## alpha-WSi₂, -1% isotropic strain within the (100) plane
MACE-MPA-0 (machine-learned potential) results
volume: 13.3 Å³/atom
expt.: unstrained WSi2 (I4/mmm): volume = 13.48 Å³/atom (diffraction)